{"formula": "PtSnS2Se2", "sg": "P2/m", "xc": "r2SCAN+D3(BJ)", "enthalpy of formation [eV atom⁻¹]": -0.53}
{"formula": "Al3NiRhRu", "sg": "P4mm", "xc": "PET-OMat-S (machine-learned potential)", "enthalpy of formation [eV atom⁻¹]": -0.82}
{"formula": "InScN2", "sg": "P4/mmm", "xc": "PW91", "enthalpy of formation [eV atom⁻¹]": -0.77}
{"formula": "Ge5S2Se3", "sg": "C2/m", "xc": "MACE-MPA-0 (machine-learned potential)", "enthalpy of formation [eV atom⁻¹]": -0.21}
{"formula": "GaP", "sg": "P-6m2", "measured": "GaP (F-43m): formation enthalpy -100 kJ/mol (298 K, thermochemical tables)", "xc": "PBE", "enthalpy of formation [eV atom⁻¹]": 0.11}
{"formula": "AlBSb2", "sg": "Pmma", "xc": "rev-vdW-DF2", "enthalpy of formation [eV atom⁻¹]": 0.71}
{"formula": "TaNa2O3", "sg": "C2/m", "xc": "optB86b-vdW", "remark": "doubtful: it includes the strain energy of another functional's geometry", "enthalpy of formation [eV atom⁻¹]": -2.36}
{"formula": "TiZr2HfN4", "sg": "Pmm2", "xc": "PBEsol", "enthalpy of formation [eV atom⁻¹]": -1.94}
{"formula": "InPd2Sb", "sg": "Pmn21", "xc": "PBEsol", "enthalpy of formation [eV atom⁻¹]": -0.49}
{"formula": "AlGaInN3", "sg": "P3m1", "xc": "LDA", "remark": "doubtful: it includes the strain energy of another functional's geometry", "enthalpy of formation [eV atom⁻¹]": -0.98}
{"formula": "zeta′-GaAg2", "xc": "PBE", "remark": "doubtful: it includes the strain energy of another functional's geometry", "enthalpy of formation [eV atom⁻¹]": -0.05}
{"formula": "CuCoTi", "sg": "Imma", "xc": "r2SCAN", "enthalpy of formation [eV atom⁻¹]": -0.06}